Calculated properties

B<sub>4</sub>PAsSb<sub>2</sub> (space group No. 6) by PET-OMat-S (machine-learned potential) → K<sub>0</sub> 116 GPa
rhombohedral aluminium carbide, +2.4% biaxial strain in the (11-20) plane by DFT (r2SCAN) → theoretical VBM–CBM gap 1.47 eV [observed: unstrained Al4C3 (R-3m): band gap 2.3 eV (single crystal, optical absorption)]
FeSi-type ruthenium monosilicide by PET-OMAD-S (machine-learned potential) (remark: without LO-TO splitting) → ω<sub>max</sub>(Γ) 434 cm⁻¹
SiZr<sub>2</sub>TiO<sub>8</sub> (space group No. 115) by DFT (r2SCAN) → electron band mass 0.46 mₑ
Mg<sub>2</sub>Pt (space group No. 180) by PET-OMat-S (machine-learned potential) → volume per atom 19.1 Å³/atom
YLuO<sub>3</sub> (space group No. 156) by LAK → theoretical direct band gap 4.846 eV
ZrP<sub>2</sub>S<sub>6</sub> (space group No. 43), on the lattice of TiP2S6 by LAK → theoretical direct band gap 2.535 eV
MoSSe, sheet, -0.75% uniaxial strain in its plane, at right angles to a shortest lattice vector by DFT (PBEsol) (remark: doubtful) → electron band mass 0.70 mₑ
HfSi<sub>3</sub>C<sub>2</sub>Ge<sub>2</sub> (space group No. 8) by PET-MAD-S 1.6 (machine-learned potential) → heat of formation 0.04 eV atom⁻¹
Mg3Cu5 (space group C222), -2% uniaxial strain along [001] by DFT (PBEsol) → distance from Mg to its farthest first-shell neighbor 2.825 Å, mean transverse strain ε<sub>trans</sub> 0.633 %
ordered TaAs<sub>0.5</sub>P<sub>0.5</sub> (space group No. 44), +1% biaxial strain in the (001) plane by PET-OMat-S (machine-learned potential) → volume per atom 16.9 Å³/atom
RbH8AlN4 (space group P4/n) by DFT (PBE) → theoretical direct band gap 3.398 eV
Ga2PAs (space group P3m1), +0.8% uniaxial strain along [0001] by DFT-LDA → mean transverse strain ε<sub>trans</sub> -0.130 %
IrNiGeSi (space group Pmn21), on the lattice of IrPtGeSi by DFT (r2SCAN) → electronic density of states near the Fermi level (within about 0.2 eV) 0.189 states/eV per atom
211 MAX phase Ti<sub>2</sub>AlC by DFT (PBEsol) → volume per atom 13.6 Å³/atom
MgTi<sub>4</sub>O<sub>8</sub> (space group No. 166), -1.6% biaxial strain in the (0001) plane by DFT (r2SCAN) → electronic density of states near the Fermi level (within about 0.4 eV) 0.335 states/eV per atom, elastic strain energy 6.856 meV per atom, mean in-plane stress (negative in compression) -5.846 GPa
NbPtS<sub>4</sub> (space group No. 10) by PBE+D3(BJ) → heat of formation -0.64 eV atom⁻¹
RhCu (space group No. 187), +1% biaxial strain in the (0001) plane by revPBE → electronic density of states near the Fermi level (within about 0.2 eV) 1.329 states/eV per atom, average electron speed at the Fermi level 2.825 10⁵ m/s, spin polarisation near the Fermi level -19.22 %, largest local spin magnetic moment μ<sub>spin</sub> 0.277 μB
Cs<sub>2</sub>Sn<sub>2</sub>Cl<sub>3</sub>Br<sub>3</sub> (space group No. 25), -1.2% biaxial strain in the (001) plane by DFT (r2SCAN) → length of lattice vector a 5.635 Å, length of lattice vector b 8.045 Å, c-axis length 8.201 Å, theoretical density 3.793 g/cm³, mean nearest-neighbour distance 2.957 Å, shortest Br–neighbor distance in the first coordination shell 2.799 Å
In<sub>2</sub>Al<sub>4</sub>N<sub>3</sub>Sb<sub>3</sub> (space group No. 156) by DFT-LDA → electronic density of states near the Fermi level (within about 0.4 eV) 0.278 states/eV per atom
BSb (boron antimonide), two-dimensional structure by PET-MAD-S 1.6 (machine-learned potential) → mean 2D Young's modulus 92.83 N/m
orthorhombic perovskite SZO (space group No. 62), -3% uniaxial strain along [010], other dimensions held by DFT (PBEsol) → electron band mass 0.67 mₑ
AgCu<sub>5</sub>Sn<sub>2</sub> (space group No. 6), +1% biaxial strain in the (001) plane, other dimensions held by DFT-LDA → theoretical VBM–CBM gap 0.00 eV
anticotunnite lithium sulphide by HSE06@PBE → theoretical VBM–CBM gap 4.91 eV